DFT results

half-Heusler TiPtSn (space group F-43m), neutral O interstitial, 24-atom cell / DFT-HSE06 / calculated largest spacing between adjacent energy levels near the Fermi level 0.685 eV / calculated electronic gap between occupied and empty levels 0.685 eV
Sn6Ge3Si5 (space group P1), neutral Sn-on-Si antisite (next to 2 Si and 2 Sn), 28-atom cell / DFT-PBE / density of states N(E) averaged over approximately E<sub>F</sub> ± 0.4 eV 0.114 states/eV per atom
Zr2NbN3 (space group P-3m1), (10-10) surface, 11.0 Å film / optB88-vdW (remark: doubtful: it includes the strain energy of another functional's geometry) / surface energy 2.7 J m⁻²
γ-InSe (space group R3m), sheet, 2 layers / r2SCAN+D3(BJ) / electron affinity 4.5 eV [experimental value: InSe (layered, R3m): electron affinity 4.45 eV (few layers)]
ZnTlGaO4 (space group R3m), Cl substituting for O (next to 1 Ga), 1 in 16 / DFT-PBE / lattice constant a 3.456 Å / cell length c 27.26 Å / mean dopant–nearest-neighbour distance 2.324 Å / ΔV<sub>atom</sub>/V<sub>atom</sub> 4.928 %
Na3AgF4 (space group Pm-3m) / PET-MAD-S 1.6 (machine-learned potential) / transverse acoustic velocity v<sub>T</sub> in polycrystalline form 2.363 km s⁻¹ / θ<sub>D</sub> from elastic constants 332.8 K
Ga2AlAs3, (11-20) film, about 8 Å thick ({110} on the underlying cubic axes) / DFT-r2SCAN / electron affinity 4.1 eV
B1 TaC, B incorporated on the C sublattice, 1 in 16 / DFT-PBEsol / lattice constant a 4.448 Å / average of the 6 shortest interatomic distances from the doping site 2.234 Å / ΔV<sub>atom</sub>/V<sub>atom</sub> 0.525 %